Calculated properties

r2SCAN+D3(BJ) run on SnZnO2 (P4mm), 0.5 GPa finished: volume = 16.3 Å³/atom
r2SCAN run on CrTiCN (P4/mmm), uniaxial strain ∥ [100]: -3%, transverse dimensions constant (remark: not the ground state) finished: computed band gap = 0.00 eV
PBEsol run on Hf2TiVN4 (Cmmm), +1% biaxial strain in the (001) plane finished: computed band gap = 0.00 eV
PBE run on WReO6 (P4/mmm) finished: elastic constant C33 = 616.8 GPa, elastic constant C44 = 67.99 GPa
PW91 run on ZrTi2MoSi8 (C222), under uniaxial strain of -3.6% in the [001] direction finished: density of states within about 0.4 eV of the Fermi level = 0.361 states/eV per atom
LDA run on spinel ZnCo2S4 finished: computed smallest direct gap = 0.592 eV
MS2 run on CaMgAsBr (Pmm2) finished: volume = 32.7 Å³/atom
SevenNet-0 (machine-learned potential) run on ZrCo4Al8 (I4/mmm) finished: shear modulus (Hill average) = 47.42 GPa, Young's modulus (Hill average) = 127.0 GPa, elastic constant C11 = 238.7 GPa, elastic constant C12 = 104.8 GPa, elastic constant C13 = 81.35 GPa, elastic constant C33 = 186.6 GPa
LDA run on ScAl5N6 (R3), (11-20) in-plane biaxial strain of +3% finished: strain normal to the (11-20) plane = -2.393 %
MACE-MPA-0+D3(BJ) (machine-learned potential) run on In2PAs (Ama2) finished: shear modulus (Hill average) = 24.34 GPa, Young's modulus (Hill average) = 64.98 GPa, highest zone-centre vibration of the computed cell = 325.7 cm⁻¹, energy relative to the I-42d order = 6.673 meV/atom
SevenNet-0 (machine-learned potential) run on Hf3Al3C5 (P63/mmc), 4 GPa finished: volume = 11.8 Å³/atom
PBEsol run on BaGeO3 (P212121) finished: computed band gap = 3.66 eV
optB88-vdW run on WS3 (Pm-3m) (remark: without LO-TO splitting) finished: highest zone-center phonon = 360 cm-1
HSE06@PBE run on WMoS2Se2 (Cm), under uniaxial strain of +0.8% in the [010] direction finished: computed smallest direct gap = 1.822 eV [observed: WMoS2Se2 (alloy, P63/mmc): optical gap 1.74 eV (nanostructure, UV-Vis absorbance)]
SevenNet-0 (machine-learned potential) run on C40 VSi2 (P6422), under uniaxial strain of -1.6% in the [11-20] direction finished: energy relative to the unstrained cell = 1.523 meV/atom, uniaxial stress, positive in tension = -2.394 GPa
PBE run on NdV6Ge5Si (Cmcm) finished: volume = 15.7 Å³/atom
PBE run on Al3As2Sb (I-4m2) finished: bulk modulus = 60 GPa
PBEsol run on LaAlO3 (P3m1) finished: computed band gap = 2.36 eV [observed: LaAlO3 (R-3c): band gap 5.6 eV (single crystal, optical measurement)]
PBE run on Hf2Si (R-3m), in the unit cell of Ti2Si finished: lowest optical phonon at the zone centre (negative if imaginary) = 166.7 cm⁻¹
rev-vdW-DF2 run on α-PbO (P4/nmm), -1.5% biaxial strain in the (001) plane, other dimensions held finished: lowest optical phonon at the zone centre (negative if imaginary) = 83.91 cm⁻¹
PBE0@PBE run on NaAs (P212121), 2 GPa (remark: doubtful: the cell may not be fully relaxed) finished: computed band gap = 1.77 eV
rev-vdW-DF2 run on Sr2InTaO6 (Fm-3m) finished: computed smallest direct gap = 4.041 eV [observed: Sr2InTaO6 (P21/c): band gap 3.84 eV (powder, diffuse reflectance)]
PBE+D3(BJ) run on InP (P63mc), in the unit cell of InAs finished: shear modulus (Hill average) = 28.84 GPa, Young's modulus (Hill average) = 68.21 GPa, elastic constant C11 = 78.05 GPa, elastic constant C12 = 19.42 GPa, elastic constant C13 = 9.68 GPa, elastic constant C33 = 88.52 GPa [observed: unstrained InP (zincblende, F-43m): shear modulus 36.5 GPa (isotropic polycrystal average), Young's modulus 92 GPa (single crystal, 300 K, any direction within (111) plane, derived from measured elastic constants, ultrasound velocity)]
PBEsol run on rock-salt NaCl, under uniaxial strain of -3% in the [111] direction (remark: without LO-TO splitting) finished: highest zone-center phonon = 177 cm-1 [observed: NaCl (Fm-3m): highest zone-centre phonon 164 cm⁻¹ (film, far-infrared transmission)]
PET-OMat-S+D3(BJ) (machine-learned potential) run on Sc4InN5 (I4/mmm), under uniaxial strain of +1% in the [110] direction finished: energy relative to the unstrained cell = 1.146 meV/atom, uniaxial stress, positive in tension = 3.129 GPa
SevenNet-0 (machine-learned potential) run on LiNO3 (R-3c) finished: bulk modulus = 40 GPa [observed: bulk modulus 40 GPa]
PBEsol run on hexagonal NbB2 finished: bulk modulus = 303 GPa
SevenNet-l3i5+D3(BJ) (machine-learned potential) run on Zr2GeO6 (P-3m1) (remark: without LO-TO splitting) finished: highest zone-center phonon = 604 cm-1
PBEsol run on ReMoO6 (P4212) finished: volume = 13.5 Å³/atom
vdW-DF-cx run on W2Ta2S5Se3 (P3m1) finished: computed band gap = 0.00 eV
rev-vdW-DF2 run on GeSb2Se4, sheet, +1% uniaxial strain in its plane, at right angles to a shortest lattice vector finished: energy relative to the unstrained cell = 0.502 meV/atom, uniaxial stress, positive in tension = 0.785 N/m
LDA run on MnO (P42/mmc), in the unit cell of CuO finished: density of states within about 0.2 eV of the Fermi level = 0.804 states/eV per atom, mean Fermi velocity = 1.850 10⁵ m/s, spin polarisation near the Fermi level = -62.21 %, largest spin moment on one atom = 2.833 μB [observed: unstrained MnO (rhombohedrally distorted rocksalt, antiferromagnetic, Fm-3m): ordered moment 4.55 μB (for Mn, 7.7 K, neutron powder diffraction)]